Crystal  Theory  V/N [Å³/atom]  measured
antifluorite Rb2O  SCAN+rVV10  25.1  volume 25.52 Å³/atom (diffraction)